Computed values

spinel MnO$_{2}$ by BEEF-vdW => enthalpy of formation -1.66 eV atom⁻¹ [experimental value: MnO2 (pyrolusite, P42/mnm): formation enthalpy -520.03 kJ/mol (298 K)]
Rb$_{2}$Zr$_{2}$O$_{5}$ (space group P$\bar{6}$m2) by r²SCAN => enthalpy of formation -2.96 eV atom⁻¹
Pd9Cu7 (space group Pm-3m) by r²SCAN => ε$_{d}$ of occupied Cu states -2.00 eV
TlAgV$_{2}$O$_{6}$ (space group C2/c) by r²SCAN => crystal density 5.45 g/cc, decomposition energy ΔE$_{d}$ (compound minus competing phases) -12 meV per atom, energy of cohesion 5.13 eV atom⁻¹
TiClF$_{3}$ (space group C2/m) by r2SCAN+rVV10 => shear modulus 14 GPa, elastic modulus (E) 36 GPa
BaSi$_{6}$ON$_{8}$ (space group Pnnm), gap: G0W0, wavelength: 589, thickness: 500 by r2SCAN with independent particles and G0W0's gap => polarization anisotropy of the absorption onset 0.51 eV, abs. coeff. (589 nm) 0.00 per μm, IPA optical dielectric constant 3.60, Abbe number V$_{d}$ 54.8
Pa$_{2}$VN$_{3}$ (space group Immm) by r²SCAN => crystal density 11.47 g/cc, decomposition energy ΔE$_{d}$ (compound minus competing phases) 42 meV per atom, energy of cohesion 6.94 eV atom⁻¹, density of states at the Fermi level 0.32 per eV per atom
ClO$_{2}$F (space group Cm) by r2SCAN+rVV10 => crystal lattice energy 39.0 kJ/mol
wolframite InTaO4 (space group P2/c) by r2SCAN+rVV10 => enthalpy of formation -2.68 eV atom⁻¹
HfPd$_{6}$Tl (space group P$\bar{6}$m2) by r²SCAN => crystal density 13.10 g/cc, energy of cohesion 4.64 eV atom⁻¹, density of states at the Fermi level 0.25 per eV per atom
K$_{4}$MgSb$_{2}$ (space group R$\bar{3}$m) by GGA-PBE => atomic volume 46.5 Å^3/atom
Rb$_{2}$LiLaBr$_{6}$ (space group Fm$\bar{3}$m) by r2SCAN+rVV10 => enthalpy of formation -2.04 eV atom⁻¹
RbMnBr$_{3}$ (space group P6$_{3}$/mmc) by r2SCAN+U+rVV10 fit to orders => Curie–Weiss temperature Θ$_{CW}$ from exchange parameters fitted to magnetic orderings -110 K
La$_{3}$Au$_{3}$Bi$_{4}$ (space group I$\bar{4}$3d) by r²SCAN => theoretical min. direct gap 0.59 eV
LiCa$_{2}$N$_{3}$ (space group P6$_{3}$/mmc) by GGA-PBE => magnetization M 0.00 Bohr magnetons per atom
BaTiS$_{3}$ (space group C222$_{1}$) by HSE => enthalpy of formation -1.86 eV atom⁻¹
Li$_{5}$Mn$_{7}$Ge$_{4}$ (space group P$\bar{4}$3m) by GGA-PBE => crystal density 5.67 g/cc, decomposition energy ΔE$_{d}$ (compound minus competing phases) 64 meV per atom, energy of cohesion 3.28 eV atom⁻¹, density of states at the Fermi level 0.27 per eV per atom
Li$_{2}$GeO$_{3}$ (space group Cmc2$_{1}$) by LDA => theoretical min. direct gap 3.93 eV [experimental value: optical gap 6.0 eV]
NH$_{4}$PCl$_{4}$ (space group C2/m) by r²SCAN => atomic volume 19.9 Å^3/atom
KNaCaSn (space group F$\bar{4}$3m), start: r²SCAN by G0W0@r2SCAN => minimum direct G0W0 band gap (r2SCAN starting point) 1.64 eV, minimum direct gap minus fundamental gap from G0W0 on top of r2SCAN 0.24 eV
NdNi2Si2 (space group No. 139) by GGA-PBE (remark: 4f moments left out) => magnetization M 0.00 Bohr magnetons per atom
K2CeF6 (space group No. 164) by r²SCAN => atomic volume 16.8 Å^3/atom
Ti$_{5}$O$_{8}$ (space group C2/m) by r²SCAN => magnetization M 0.00 Bohr magnetons per atom
YPdZn2 (space group Pmmn) by r²SCAN => atomic volume 18.5 Å^3/atom
infinite-layer SrFeO2 (space group P4/mmm) by r2SCAN+U => bulk modulus K 116 GPa
V$_{2}$P (space group P4/nmm) by GGA-PBE => enthalpy of formation -0.76 eV atom⁻¹
NaTlS2 (space group I4/mcm) by HSE => theoretical min. direct gap 2.16 eV
Pt$_{2}$GaI$_{5}$Cl$_{2}$ (space group I4$_{1}$) by HSE => theoretical min. direct gap 1.91 eV
KMg$_{2}$Fe$_{3}$S$_{7}$ (space group R3m) by r²SCAN => crystal density 2.72 g/cc, decomposition energy ΔE$_{d}$ (compound minus competing phases) 106 meV per atom, energy of cohesion 3.95 eV atom⁻¹
BaSrSnO$_{4}$ (space group P4/nmm) by HSE => enthalpy of formation -2.41 eV atom⁻¹
CdFeO$_{3}$ (space group Pnma) by r²SCAN => crystal density 6.88 g/cc, decomposition energy ΔE$_{d}$ (compound minus competing phases) 6 meV per atom, energy of cohesion 4.20 eV atom⁻¹, density of states at the Fermi level 0.08 per eV per atom
Li$_{2}$MoS$_{4}$ (space group I$\bar{4}$2m) by r2SCAN+rVV10 => atomic volume 23.8 Å^3/atom